DFT results

We ran r²SCAN on zinc on the aluminum site (site 1 of 3) in Al3 Au1 Ni4 (space group P4/mmm) (on 1 of 12 sublattice sites) and found that its energy of substitution is 0.9 eV.

Experiment gives bulk AlAs (zincblende, F-43m) a band gap of 2.15 eV (300 K, indirect). When the (110) surface plane of B3 aluminum arsenide (d_slab = 8.0 Å) is calculated with PBE0@PBE, the theoretical energy gap is 2.5 eV.

When Pd2Au8Al (space group C2/m) is calculated with EAM (force field), the compression modulus is 157 GPa.

When Re substituting for Mn in MnCu2In (space group Fm-3m) (1 in 8) is calculated with DFT-LDA, the density of states within about 0.4 eV of the Fermi energy is 0.412 states/eV per atom, the spin polarization near E_F is -21.39 % and the maximum atom-resolved spin moment is 3.562 μ_B.

When the (110) surface plane of Mo3 Ta1 Ti1 (space group Fmm2) (d_slab = 10.4 Å) is calculated with GGA-PBEsol, the theoretical energy gap is 0.0 eV.

We ran vdW-DF3-opt2 on the (100) surface plane of Pt1 Te5 (space group P2/m) (d_slab = 10.2 Å) (remark: doubtful: it includes the strain energy of another functional's geometry) and found that its E_surf is 0.4 J m⁻².

We ran r²SCAN on the (100) surface plane of La1 Pt2 Zn2 (space group I4/mmm) (d_slab = 4.0 Å) and found that its theoretical energy gap is 0.0 eV.

When a neutral O interstitial in RbPtO6I (space group P312) (27-atom cell) is calculated with HSE, the largest displacement of a host atom is 0.759 Å.

When the (001) surface of AgAuTe (space group C2/m) (22.2 Å film) is calculated with DFT-LDA, the theoretical energy gap is 0.0 eV.

We ran r²SCAN on VTaO4 (space group I-4m2) and found that its cell parameter a is 3.888 Å and its length of lattice vector c is 9.629 Å.

We ran GGA-PBEsol on In4 Mg4 Sn1 (space group I4/mmm) and found that its ΔH_f is -0.1 eV atom⁻¹.

In the lab, bulk TeO2 (alpha-TeO2 (paratellurite), P41212) shows a smallest direct gap of 3.79 eV (powder, diffuse reflectance spectroscopy). When the (100) surface plane of tellurium dioxide (space group Fdd2) (d_slab = 9.7 Å) is calculated with HSE, the theoretical lowest direct band-gap energy E_dir is 4.191 eV.